HSE06@PBE predicts that anti-CdCl2-type Cs2O (space group R-3m, rhombohedral) has a theoretical smallest direct gap of 2.873 eV. In experiments on Cs2O (R-3m), the smallest direct gap is 2.2 eV (powder, 4.2 K, optical absorption). AM05 predicts that a nanosheet of Ge2Sc2S5 (space group P-3m1, trigonal) (2 layers) has a theoretical smallest direct gap of 0.921 eV.